First-principles data

According to r2SCAN meta-GGA, LuIr2Si in I41/amd has a magnetization M of 0.00 μ_B/atom.
According to r2SCAN meta-GGA, hexagonal Th7Co3 in P63mc has a calculated energy gap of 0.00 eV. As measured, it has a band gap of 0 eV (a metal, no gap).
At the the study of adsorption in HSE06 (starting from r2SCAN's structures) level, a (012)-oriented surface of monoclinic Ti3Nb2MoB4 in P2/m shows an adsorption energy E_ads of CO calculated with the HSE06 hybrid functional of -2.92 eV.
According to HSE06 hybrid DFT, tetragonal Cs4Ca3F10 in I4/mmm has a calculated energy gap of 8.41 eV.
According to r2SCAN+rVV10, a (211)-oriented surface of tetragonal Zn2SiSe4 in I-42m has an E_surf of 0.57 J m⁻².
According to r2SCAN meta-GGA, triclinic Y16W7ReO48 in P1 has a volume of 13.0 Å³/atom.
According to r2SCAN meta-GGA, monoclinic Ba2Mg2(PO4)2(SeO3) in P21/c has a shear modulus of 25 GPa and a modulus of elasticity of 63 GPa.
According to r2SCAN meta-GGA, triclinic ordered Ge0.4375Si0.5625 in P1 has a theoretical density of 3.73 g/cc, a ΔE vs. competing phases of 8 meV atom⁻¹ and an atomisation energy per atom of 4.32 eV per atom.